First-principles data

formula, space group, case, functional, remark, electron affinity χ [eV], experimental value
Li2BrI, I-42d, "(110) surface, 10.7 Å film", HSE06, -, 1.78, -
CsBH4, -, "(001)-oriented slab, about 14 Å thick, orientation given in the ordered crystal's axes, with chlorine in place of the outermost hydrogen", r2SCAN, -, 2.91, -
BaSi2, C2/m, "(010) surface, 8.3 Å film", MS1, -, 3.44, BaSi2 (Pnma): electron affinity = 3.2 eV (film)
In5NP2Sb2, R3m, "(11-20) surface, 4.2 Å film", r²SCAN+SOC, -, 3.66, -
Ga4N2PAs, Cm, "(010) surface, 5.3 Å film", r²SCAN+D4, -, 4.36, -
MgTe, R-3m, "2D sheet, number of layers: 1", r²SCAN+D3(BJ), -, 2.79, -
Hg2ZnS3(100) surface, Cmc2_1, 18.1 Å thick layer, HSE06, -, 4.58, -
Pb2HgS3, C2/m, "(001) surface, 12.0 Å film", mTASK, -, 2.79, -
WMoS3Se, Cm, "sheet, 3 layers", r²SCAN+D3(BJ), doubtful, 5.20, -
CdZnS2, Pna21, "(110) surface, 10.3 Å film", HISS, -, 3.74, -
Pb4S2SeTe(10-10) surface, R-3m, 3.7 Å thick layer, r2SCAN, -, 3.72, -
Ge5Si(100) surface, P2_1/m, H-terminated 13.8 Å slab, WC, -, 3.73, -